First-principles data

With HSE06+D3, we obtain for Al1 As2 K1 Li1 Rb1 [C2/m] a calculated VBM–CBM gap of 2.5 eV.

With r²SCAN, we obtain for Y4Rh3Pt9 [R-3m] a calculated VBM–CBM gap of 0.0 eV.

With HSE, we obtain for Mo1 S24 Sc22 Se24 Y1 [P1] a calculated VBM–CBM gap of 1.7 eV.

Calculations on Cl9 Cu2 H4 Li2 Mg2 P1 [P1] with HSE yield a calculated VBM–CBM gap of 4.3 eV.

Calculations on As2 Hf1 Zn1 [P3m1] with HSE yield a calculated VBM–CBM gap of 0.0 eV.

Calculations on Be8 Mg8 P32 Pb1 Sn15 [P1] with r²SCANh yield a calculated VBM–CBM gap of 1.4 eV.

With HSEsol, we obtain for Ba23PbMo8O48 [P-1] a calculated VBM–CBM gap of 2.7 eV.

With r²SCAN+rVV10, we obtain for Bi6 Nb5 Se16 [Cm] a calculated VBM–CBM gap of 0.0 eV.

Calculations on Al1 Mo6 S18 V3 [P63/mmc] with HSE yield a calculated VBM–CBM gap of 0.6 eV.

Calculations on Ra2Ba2O(O2)3 [Pmma] with r²SCANh yield a calculated VBM–CBM gap of 3.9 eV.

With HSE, we obtain for Cu1 F8 Nb1 [P2/c] a calculated VBM–CBM gap of 3.7 eV.

Calculations on S4 Sc4 Se1 [C2/m] with r²SCAN yield a calculated VBM–CBM gap of 0.0 eV.

With r²SCAN+rVV10, we obtain for Mg3 O14 Zn11 [Cm] a calculated VBM–CBM gap of 1.8 eV.

With r²SCAN+rVV10, we obtain for Cs3 Cu1 Li2 Te3 [P-1] a calculated VBM–CBM gap of 2.0 eV.

With HSE, we obtain for O5 Sn1 Zr2 [P21/c] a calculated VBM–CBM gap of 3.1 eV.

Calculations on Li3 Mg17 Nd3 Sr3 Zn3 [R3m] with r²SCAN (remark: 4f levels left out) yield a calculated VBM–CBM gap of 0.0 eV.

Calculations on Ge1 Mo2 Nb2 S8 [P21/c] with HSE yield a calculated VBM–CBM gap of 1.3 eV.

With HSE, we obtain for Nb2 O24 Sr7 Ti6 [R32] a calculated VBM–CBM gap of 3.4 eV.

Calculations on As1 F1 O2 [Cc] with HSE yield a calculated VBM–CBM gap of 3.4 eV.

With GW (G₀W₀@r²SCAN), we obtain for As1 O1 Y1 Zn1 [R-3m] (start: r²SCAN) a calculated VBM–CBM gap of 1.7 eV. In experiments on As1 O1 Y1 Zn1 (P4/nmm), the band gap is 1.9 eV (optical).

Calculations on ZnTcO3F3 [R3] with HSE yield a calculated VBM–CBM gap of 3.9 eV.

With HSE, we obtain for Si(HPO4)2 [P1] a calculated VBM–CBM gap of 8.0 eV.

Calculations on Be2 Mg1 Se1 Te2 [P3m1] with r²SCAN+rVV10 yield a calculated VBM–CBM gap of 2.4 eV.

With G0W0 with spin-orbit coupling, we obtain for Be1 Hg4 Se8 Zn3 [P-4] a calculated VBM–CBM gap of 1.2 eV.

Calculations on Se1 Si1 [P21/c] with HSE06+D3 yield a calculated VBM–CBM gap of 1.2 eV.

Calculations on ordered AgAu2Ga1.5Al1.5O6 [P2/m] with HSE yield a calculated VBM–CBM gap of 1.9 eV.

With HSE, we obtain for K2(HCO3)F·H2O [P21/m] a calculated VBM–CBM gap of 7.0 eV.

With r²SCAN+rVV10, we obtain for Al7P5Se3 [P3m1] a calculated VBM–CBM gap of 2.1 eV.

Calculations on BaCaSi [P-62m] with HSE yield a calculated VBM–CBM gap of 0.0 eV.

With HSE, we obtain for Hg1 Mg24 O32 Zn7 [P4/mmm] a calculated VBM–CBM gap of 2.6 eV.

Calculations on Al1 Mn3 V4 [Im-3m] with r²SCAN yield a calculated VBM–CBM gap of 0.0 eV.

With HSE, we obtain for ThOs2P2 [P3221] a calculated VBM–CBM gap of 0.7 eV.